Relaxed structures from a DFT study of B on N's site in Si2CN4 (Aea2)

They can include metastable forms and reference structures, such as a clean host or a free molecule. Learned potentials proposed many of the starting structures, and made any amorphous part.

A periodic cell (BC12N47Si24, charge +4), relaxed in r2SCAN with forces of up to 0.20 eV/Å left:
84
Lattice="10.9346 0 0 5.4673 -6.963 -7.2743 5.4673 6.963 -7.2743" pbc="T T T"
C 11.105 -0.105 -14.238
C 16.354 -0.09 -14.249
N 14.117 1.12 -12.061
C 13.917 -0.092 -11.996
N 13.703 -1.255 -11.867
N 19.419 -1.135 -11.884
C 19.146 0.043 -11.876
N 18.898 1.23 -11.816
N 11.021 1.213 -9.863
Si 11.271 2.883 -9.842
Si 7.594 -4.111 -9.673
Si 10.373 -2.793 -9.722
C 10.89 0.023 -9.712
Si 16.796 2.807 -9.662
Si 14.041 4.208 -9.705
Si 13.075 -4.122 -9.583
Si 15.815 -2.821 -9.614
Si 8.59 4.214 -9.632
N 10.768 -1.168 -9.52
N 16.308 -1.224 -9.386
C 16.378 -0.02 -9.439
N 16.473 1.182 -9.43
N 12.802 3.225 -9.052
N 8.799 -3.021 -8.957
N 15.548 3.775 -8.973
N 11.517 -3.773 -8.875
N 7.372 3.209 -8.912
N 10.092 3.758 -8.912
N 17.031 -3.827 -8.834
N 14.29 -3.125 -8.849
Si 8.676 -2.736 -7.344
Si 7.541 2.827 -7.267
Si 13.019 2.786 -7.343
Si 15.755 4.093 -7.27
Si 5.922 -4.268 -7.179
Si 11.438 -4.27 -7.243
N 13.405 1.144 -7.204
Si 10.294 4.076 -7.239
Si 14.172 -2.797 -7.15
N 7.934 1.077 -7.086
C 13.736 -0.002 -7.03
N 5.308 5.703 -7.011
N 6.022 -5.911 -6.86
N 11.153 -5.873 -6.936
N 10.602 5.709 -6.937
N 14.1 -1.141 -6.804
C 8.075 -0.041 -6.775
N 8.204 -1.279 -6.464
N 6.021 3.034 -6.496
N 11.528 3.122 -6.516
N 8.785 3.669 -6.461
N 14.232 3.762 -6.542
N 12.841 -3.68 -6.45
N 9.989 -3.5 -6.379
N 7.413 -3.538 -6.319
N 15.628 -3.424 -6.339
B 7.481 -2.153 -5.374
Si 8.642 -4.339 -5.34
N 10.915 -1.099 -5.132
Si 14.129 4.159 -4.861
Si 13.045 -4.118 -4.794
Si 10.468 -2.638 -4.849
N 6.191 -1.583 -4.803
C 11.026 0.069 -4.793
Si 5.922 2.698 -4.808
Si 11.407 2.868 -4.814
Si 8.64 4.035 -4.786
C 5.985 -0.306 -4.723
Si 4.929 -3.114 -4.639
N 5.804 0.862 -4.638
N 11.126 1.214 -4.474
N 8.714 -2.904 -4.263
N 11.496 -3.722 -4.052
N 4.68 3.621 -4.075
N 3.306 -3.076 -4.049
N 7.415 3.082 -4.023
N 12.885 3.276 -4.05
N 10.152 3.756 -4.023
N 8.291 -1.117 -2.294
N 2.76 -1.121 -2.09
C 2.718 0.084 -2.125
C 8.135 0.065 -2.111
N 2.703 1.297 -2.099
N 7.98 1.243 -1.91

A periodic cell (BC12N47Si24, charge +3, atomic moments summing to 0.7 μB), relaxed in r2SCAN with forces of up to 0.31 eV/Å left:
84
Lattice="10.9346 0 0 5.4673 -6.963 -7.2743 5.4673 6.963 -7.2743" pbc="T T T"
C 11.059 -0.116 -14.237
C 16.367 -0.063 -14.21
N 13.999 1.081 -12.356
C 13.883 -0.109 -12.106
N 19.399 -1.143 -11.877
C 19.2 0.049 -11.886
N 13.74 -1.263 -11.83
N 19.03 1.25 -11.847
N 11.02 1.279 -9.87
Si 11.303 2.956 -9.834
Si 10.399 -2.759 -9.716
C 10.907 0.08 -9.744
Si 14.13 4.119 -9.679
Si 13.066 -4.18 -9.581
Si 7.633 -4.098 -9.64
Si 15.813 -2.86 -9.607
N 10.809 -1.12 -9.585
Si 16.874 2.774 -9.634
Si 8.609 4.229 -9.595
N 16.553 1.137 -9.466
C 16.392 -0.057 -9.436
N 16.246 -1.252 -9.349
N 12.825 3.228 -9.007
N 11.531 -3.747 -8.855
N 8.83 -2.985 -8.941
N 7.439 3.173 -8.871
N 15.616 3.701 -8.904
N 10.131 3.819 -8.886
N 17.046 -3.836 -8.836
N 14.3 -3.209 -8.841
Si 8.698 -2.631 -7.328
Si 13.026 2.78 -7.315
Si 5.902 -4.294 -7.192
Si 11.425 -4.235 -7.218
Si 14.174 -2.825 -7.161
N 13.381 1.13 -7.178
Si 7.578 2.782 -7.211
Si 10.312 4.1 -7.2
Si 15.767 4.073 -7.236
C 13.722 -0.019 -7.042
N 7.86 1.086 -6.962
N 16.176 5.7 -6.988
N 5.978 -5.927 -6.886
N 11.187 -5.851 -6.924
N 14.092 -1.163 -6.862
N 10.601 5.737 -6.871
N 7.952 -1.257 -6.564
N 6.064 3.114 -6.46
N 11.545 3.131 -6.487
N 14.248 3.728 -6.507
N 12.848 -3.673 -6.433
N 7.376 -3.535 -6.354
N 9.981 -3.458 -6.364
C 7.504 0.043 -6.399
N 8.816 3.669 -6.434
N 15.616 -3.443 -6.344
B 7.055 -2.125 -5.869
Si 8.615 -4.288 -5.308
C 6.252 -0.093 -5.251
N 6.052 -1.485 -5.08
N 10.837 -1.142 -5.022
Si 13.124 -4.102 -4.781
Si 10.488 -2.722 -4.759
Si 5.933 2.687 -4.799
Si 11.428 2.835 -4.79
Si 8.655 4.031 -4.763
Si 14.144 4.15 -4.836
Si 4.941 -2.944 -4.666
C 11.008 0.029 -4.732
N 5.738 0.922 -4.727
N 11.171 1.18 -4.458
N 8.943 -3.174 -4.078
N 4.703 3.64 -4.058
N 11.615 -3.745 -4.015
N 3.346 -3.023 -4.024
N 7.425 3.08 -4.004
N 12.906 3.263 -4.023
N 10.169 3.723 -4.01
N 8.428 -1.177 -2.293
C 8.154 -0.012 -2.146
C 2.723 0.093 -2.076
N 2.724 -1.114 -2.04
N 7.89 1.155 -1.971
N 2.735 1.307 -2.045

A periodic cell (BC12N47Si24, atomic moments summing to 1.1 μB), relaxed in r2SCAN with forces of up to 0.14 eV/Å left:
84
Lattice="10.9346 0 0 5.4673 -6.963 -7.2743 5.4673 6.963 -7.2743" pbc="T T T"
C 16.421 -0.019 -14.318
C 11.325 -0.243 -13.951
N 13.043 1.189 -12.569
N 13.678 -1.054 -12.022
N 19.26 -1.234 -11.872
C 19.124 -0.037 -11.879
C 13.703 0.188 -11.949
N 18.993 1.161 -11.826
Si 13.122 -4.163 -9.724
Si 7.668 -4.142 -9.675
Si 10.41 -2.83 -9.722
Si 15.858 -2.844 -9.671
Si 11.435 2.82 -9.716
Si 16.929 2.792 -9.682
Si 14.163 4.082 -9.696
Si 8.718 4.153 -9.7
C 10.957 -0.017 -9.559
N 10.885 -1.22 -9.525
N 11.036 1.187 -9.548
C 16.408 -0.031 -9.404
N 16.596 1.162 -9.393
N 16.234 -1.224 -9.341
N 11.601 -3.829 -8.957
N 8.879 -3.115 -8.966
N 17.066 -3.854 -8.93
N 14.338 -3.225 -8.945
N 12.948 3.121 -8.935
N 7.494 3.209 -8.934
N 10.225 3.773 -8.942
N 15.683 3.751 -8.943
Si 11.436 -4.173 -7.276
Si 14.17 -2.889 -7.272
Si 8.801 -2.653 -7.308
Si 13.081 2.748 -7.259
Si 7.668 2.903 -7.25
Si 10.406 4.147 -7.268
Si 15.809 4.085 -7.273
Si 6.079 -4.123 -7.213
N 8.755 -0.977 -7.186
C 8.377 0.157 -7.071
N 10.993 -5.778 -6.988
N 13.779 -1.266 -6.993
C 13.619 -0.072 -7.026
N 13.46 1.125 -6.998
N 10.926 5.739 -7.041
N 16.17 5.756 -7.006
N 8.038 1.301 -6.903
N 12.959 -3.861 -6.522
N 7.48 -3.361 -6.508
N 15.668 -3.26 -6.519
N 10.259 -3.164 -6.521
N 11.57 3.116 -6.508
N 6.137 3.218 -6.517
N 14.307 3.729 -6.524
N 8.875 3.892 -6.524
B 6.51 -5.935 -6.361
Si 7.622 -4.031 -4.938
Si 4.893 -2.803 -4.867
Si 13.129 -4.186 -4.839
Si 10.403 -2.857 -4.835
Si 6.005 2.838 -4.847
Si 11.402 2.805 -4.82
Si 14.155 4.1 -4.845
Si 8.694 4.295 -4.844
N 5.192 -1.151 -4.71
C 5.454 0.023 -4.669
C 10.855 -0.019 -4.554
N 5.714 1.198 -4.581
N 10.691 -1.217 -4.52
N 11.007 1.179 -4.523
N 11.62 -3.818 -4.085
N 6.154 -3.687 -4.088
N 8.911 -3.324 -4.073
N 3.397 -3.188 -4.097
N 12.939 3.142 -4.085
N 7.497 3.267 -4.098
N 4.741 3.748 -4.11
N 10.217 3.846 -4.093
C 8.16 -0.047 -2.269
N 8.019 1.152 -2.263
N 2.908 -1.174 -2.183
N 8.298 -1.247 -2.23
C 2.785 0.024 -2.178
N 2.674 1.224 -2.11

A periodic cell (BC12N47Si24, charge -1, atomic moments summing to 0.6 μB), relaxed in r2SCAN with forces of up to 0.13 eV/Å left:
84
Lattice="10.9346 0 0 5.4673 -6.963 -7.2743 5.4673 6.963 -7.2743" pbc="T T T"
C 16.415 -0.022 -14.324
C 11.292 -0.198 -13.904
N 13.096 1.189 -12.556
N 13.718 -1.044 -11.965
N 19.271 -1.231 -11.861
C 19.125 -0.036 -11.872
C 13.748 0.212 -11.933
N 18.958 1.157 -11.807
Si 13.125 -4.16 -9.729
Si 7.669 -4.144 -9.687
Si 15.866 -2.852 -9.667
Si 10.407 -2.836 -9.724
Si 11.436 2.818 -9.72
Si 16.916 2.803 -9.674
Si 14.166 4.081 -9.694
Si 8.715 4.151 -9.698
C 10.952 -0.019 -9.567
N 10.875 -1.222 -9.539
N 11.03 1.186 -9.54
C 16.401 -0.028 -9.406
N 16.584 1.166 -9.395
N 16.233 -1.223 -9.344
N 11.607 -3.822 -8.953
N 8.88 -3.124 -8.96
N 17.074 -3.861 -8.933
N 14.342 -3.232 -8.943
N 12.947 3.118 -8.937
N 7.491 3.204 -8.936
N 10.224 3.77 -8.942
N 15.681 3.766 -8.937
Si 11.437 -4.173 -7.273
Si 14.183 -2.897 -7.269
Si 8.793 -2.659 -7.302
Si 13.086 2.747 -7.261
Si 10.398 4.141 -7.267
Si 15.822 4.16 -7.258
Si 6.096 -4.195 -7.203
N 8.768 -0.975 -7.197
Si 7.658 2.911 -7.246
C 8.383 0.159 -7.081
N 10.997 -5.781 -7.003
N 13.753 -1.277 -7.005
C 13.598 -0.083 -7.036
N 13.436 1.113 -7.006
N 10.919 5.735 -7.045
N 8.04 1.302 -6.915
N 16.103 5.763 -6.888
N 12.962 -3.867 -6.521
N 7.477 -3.351 -6.5
N 15.682 -3.253 -6.533
N 10.26 -3.165 -6.519
N 11.569 3.115 -6.512
N 6.13 3.21 -6.519
N 14.308 3.711 -6.528
N 8.872 3.891 -6.518
B 6.511 -5.943 -6.375
Si 7.621 -4.054 -4.943
Si 4.896 -2.814 -4.881
Si 6.006 2.837 -4.853
Si 14.164 4.104 -4.86
Si 13.128 -4.188 -4.835
Si 10.395 -2.857 -4.83
Si 11.403 2.815 -4.821
Si 8.691 4.32 -4.836
N 5.167 -1.152 -4.711
C 5.453 0.018 -4.669
C 10.863 -0.015 -4.561
N 5.737 1.188 -4.58
N 10.69 -1.212 -4.53
N 11.025 1.181 -4.53
N 11.619 -3.809 -4.082
N 6.158 -3.678 -4.083
N 8.905 -3.317 -4.073
N 3.4 -3.194 -4.097
N 12.934 3.168 -4.092
N 7.497 3.268 -4.1
N 4.737 3.728 -4.105
N 10.216 3.839 -4.089
C 8.151 -0.047 -2.27
N 8.016 1.153 -2.263
N 2.904 -1.181 -2.163
N 8.276 -1.249 -2.236
C 2.802 0.02 -2.221
N 2.733 1.223 -2.245
